Within DFT (PBEsol), CuInSe2 (P-4m2) (-2% biaxial strain in the (001) plane) is found to have an elastic strain energy of 4.153 meV/atom and an average in-plane stress (tensile positive) of -1.367 GPa.
Within r2SCAN+rVV10, orthorhombic SnGeSe2 (Pmc2_1, orthorhombic) is found to have a calculated band gap of 1.0 eV.
Within DFT-LDA, W3Mn (R-3m) is found to have a mean atomic volume of 14 Å³/atom.
Within GFN1-xTB (tight binding), InGaAl3P5 (Imm2) is found to have a mean atomic volume of 23 Å³/atom.
Measurements on unstrained K2Zn6O7 (P42nm) find a volume of 13.20 Å³/atom (diffraction). Within SevenNet-l3i5 (machine-learned potential), K2Zn6O7 (P42/mnm) (+1.5% biaxial strain in the (100) plane) is found to have a mean atomic volume of 14 Å³/atom.
Within MACE-MPA-0 (machine-learned potential), zinc-blende SnGe is found to have a bulk modulus B_0 of 52 GPa.
fluorite ZrO2 (at 3 GPa) was studied in r2SCAN+rVV10, where its effective mass of electrons equals 0.83 mₑ.
When Pb0.5Sr0.5TiO3 (alloy) is measured, the optical gap is 3.55 eV (film). Within WC, PbSrTi2O6 (P4/mmm) (at 5 GPa) is found to have a calculated band gap of 1.5 eV.